First-principles data

## Mg2Zn2STe3 in Pm, -0.8% biaxial strain in the (001) plane
HSE06@PBE results
theoretical bandgap: 1.36 eV

## ScAlO3 in Cm
GGA-PBE results
remark: doubtful
m$_{h}$* (harmonic average over directions): 1.842 m_0

## M'-yttrium orthotantalate, +1.6% biaxial strain parallel to (001)
GGA-PBEsol results
theoretical smallest direct gap: 4.304 eV
experiment: unstrained YTaO4 (C2/c): optical gap 5.0 eV (single crystal, absorption edge from Tauc plots of polarized transmittance)

## Li2AgSn in Fm-3m
RPBE results
electronic density of states near the Fermi level (within about 0.2 eV): 0.314 states/eV per atom
average Fermi velocity: 10.11 10⁵ m/s

## H2CdO2 in P3m1
r2SCAN+D4 results
relative energy vs. the P$\bar{3}$m1 polymorph: 199.6 meV/atom

## Ge4SSe3 in Pm, -3% biaxial strain in the (001) plane
rev-vdW-DF2 results
V/N: 21.8 A^3/atom

## In2Ga2NAs3 in R3m
PET-OMat-S (machine-learned potential) results
bulk modulus: 63 GPa

## orthorhombic In$_{5}$GaN$_{6}$ in #25
MACE-MPA-0 (machine-learned potential) results
V/N: 15.4 A^3/atom

## LiBiO3 in R-3
revPBE results
bulk modulus: 53 GPa

## gray tin (elemental tin)
CHGNet 0.3.0 (machine-learned potential) results
C$_{11}$: 38.16 GPa
C$_{12}$: 44.78 GPa
C$_{44}$: -9.70 GPa
experiment: C11 69 GPa (cubic, single crystal), C12 29.3 GPa (gray tin, 300 K), C44 36.2 GPa (semiconducting form)

## hexagonal Ru$_{3}$Ge$_{2}$ in #187
PET-OMat-S (machine-learned potential) results
formation energy from the elements: 0.09 eV/atom

## rhombohedral Lu$_{2}$ScAlO$_{6}$ in #148
SevenNet-l3i5 (machine-learned potential) results
formation energy from the elements: -3.39 eV/atom

## karrooite (magnesium dititanate)
GGA-PBE results
remark: doubtful: it includes the strain energy of another functional's geometry
formation energy from the elements: -2.98 eV/atom
experiment: formation enthalpy -2509 kJ/mol (298 K, NIST-JANAF thermochemical tables)

## WMoSe$_{4}$, ultrathin sheet, both in-plane lattice constants changed by -1.6%
GFN1-xTB (tight binding) results
theoretical bandgap: 1.77 eV

## delta-titanium(II) hydride, ε_[111] = -1.2%, uniaxial
DFT-LDA results
electronic density of states near the Fermi level (within about 0.2 eV): 0.562 states/eV per atom
average Fermi velocity: 1.947 10⁵ m/s
strain-induced change in total energy: -0.325 meV/atom
stress along the uniaxial loading direction (positive for tension): 0.671 GPa

## tetragonal Ca$_{3}$Ga$_{2}$O$_{5}$Cl$_{2}$ in #139, ε_[110] = -2%, uniaxial
PBE+D3(BJ) results
V/N: 14.0 A^3/atom